Computed values

We ran r2SCAN on KYNi4As4 in P4/mmm and found that its magnetic moment is 0.00 Bohr magnetons per atom.

When Th3Ni4 in Immm is calculated with PBE, the calculated density is 10.84 g/cm^3, the energy relative to competing phases is -2 meV per atom, the atomization energy per atom is 5.87 eV atom⁻¹ and the DOS(EF) is 0.81 per eV per atom.

We ran r2SCAN on Na2SrAgH5 in I4/mcm and found that its magnetic moment is 0.00 Bohr magnetons per atom.

When wolframite-type magnesium tungstate in P2/c is calculated with r2SCAN, the mean atomic volume is 10.9 Å³ per atom. Measurements on MgWO4 (P2/c) find a volume of 11.00 Å³/atom (diffraction).